DFT results

## ordered Cd₀.₅Zn₀.₅S₀.₅Se₀.₅ in P3m1, No. 156
DFT-LDA results
remark: without LO-TO splitting
top zone-centre optical mode: 290 cm-1

## PtPdSi₄ in R3̄m, No. 166, +4.5% shear, axes [11̄00] and [0001]
DFT (PBE) results
remark: doubtful
strain energy: -1.521 meV/atom

## ordered In₀.₄Ga₀.₄Al₀.₂N in C222₁, No. 20
PET-OMAD-S (machine-learned potential) results
formation energy per atom: -0.50 eV per atom

## Mo in Im-3m
r2SCAN+rVV10 results
average DOS within approximately ±0.2 eV of the Fermi level: 0.563 states/eV per atom
mean Fermi velocity ⟨vF⟩: 8.309 10⁵ m/s
Hill-averaged shear modulus GH: 128.5 GPa
Young's modulus E in the Hill approximation: 334.2 GPa
elastic modulus C11: 500.1 GPa
elastic modulus C12: 168.5 GPa
experiment: shear modulus = 117 GPa (297 K), Young's modulus = 324 GPa (bcc), C11 = 460 GPa (bcc, single crystal, 298 K), C12 = 176 GPa (bcc)

## stumpflite (PtSb), ε_biax = -2% in the (0001) plane
r2SCAN meta-GGA results
remark: doubtful
strain energy: 9.868 meV/atom

## indium(III) antimonide, [111] axis strained uniaxially by -1%
r2SCAN meta-GGA results
remark: doubtful: the gap is so narrow that the bands may be crossed or inverted
calculated band gap: 0.04 eV
experiment: unstrained InSb (zincblende, F-43m): band gap = 0.18 eV (298 K)

## Si₃CO₈ in C2/m, No. 12, at 4 GPa
DFT (PBE) results
calculated lowest direct band-gap energy E_dir: 3.229 eV

## stannous oxide in P4/nmm, No. 129, in the PbO lattice
rev-vdW-DF2 results
elastic modulus C33: 11.42 GPa
elastic modulus C44: 14.34 GPa
Voigt-Reuss-Hill Poisson ratio ν_VRH: 0.129

## Bi₂RuVO₆ in P4/mmm, No. 123
DFT (PBEsol) results
average DOS within approximately ±0.2 eV of the Fermi level: 0.620 states/eV per atom
spin polarisation near the Fermi level: 55.85 %
max. atomic spin moment ms: 0.998 μB

## ordered Ta₀.₂Nb₀.₈N in Amm2, No. 38, biaxially strained by +2.25% in the (001) plane, cell otherwise fixed
PET-OMat-S (machine-learned potential) results
strain energy: 26.93 meV/atom
avg. in-plane stress (+ = tension): 16.38 GPa

## aluminum nitride
DFT-LDA results
remark: without LO-TO splitting
top zone-centre optical mode: 736 cm-1
experiment: AlN (F-43m): highest zone-centre phonon = 646 cm⁻¹ (film, infrared spectroscopic ellipsometry)

## Ta₂PdS₆ in C2/m, No. 12
PBE+D3(BJ) results
unit-cell edge length a: 11.58 Å
lattice parameter b: 3.247 Å
c-axis length: 9.842 Å
D_calc: 6.532 g/cm3
average nearest-neighbor distance: 2.401 Å
cell angle beta (conventional cell): 114.8 degrees
experiment: a = 11.787, b = 3.272, c = 9.971 Å (diffraction, on the paper's own axes)